Formula, Space group, System, Functional, Remark, Result, experiment
Na2SO, P31m, "biaxial ε_∥ = +2%, (0001) plane", DFT (PBE), -, E(ε) − E(0) 2.602 meV atom⁻¹; average in-plane stress (tensile positive) 1.228 GPa, -
zinc vanadium nitride (Zn3VN3), P63/mmc, -, PET-OMAD-S (machine-learned potential), without LO-TO splitting, top zone-centre optical mode 847 1/cm, -
Mg3Au, P63/mmc, -, SevenNet-l3i5 (machine-learned potential), -, volume 20.5 A^3/atom, volume = 19.72 Å³/atom (diffraction)
mercury platinum fluoride (HgPtF6), R-3m, -, SevenNet-0 (machine-learned potential), doubtful: it relaxed to a cell whose proportions differ from the given one's by over 8%; without LO-TO splitting, top zone-centre optical mode 581 1/cm, -
TiSiC2, P63mc, -, HSE03, -, calculated smallest valence-to-conduction band gap at the same k-point 1.572 eV, -
TiTaW2Co12 intermetallic, Amm2, -, DFT (r2SCAN), -, DOS within ~0.4 eV of E_F 0.773 states/eV per atom, -
lanthanum oxytelluride, I4/mmm, "biaxial ε_∥ = +2%, (001) plane", DFT (PBE), -, unit-cell edge length a 4.219 Å; c-axis length 12.99 Å; ρ 6.281 g/cm^3; average nearest-neighbour interatomic distance 2.653 Å; shortest Te–neighbor distance in the first coordination shell 3.644 Å; first-shell Te bond distance (max.) 4.405 Å, "unstrained La2O2Te (I4/mmm): a = 4.113, c = 13.08 Å (diffraction)"
magnesium zinc oxide (MgZnO2), R-3m, -, MACE-MPA-0 (machine-learned potential), without LO-TO splitting, top zone-centre optical mode 512 1/cm, -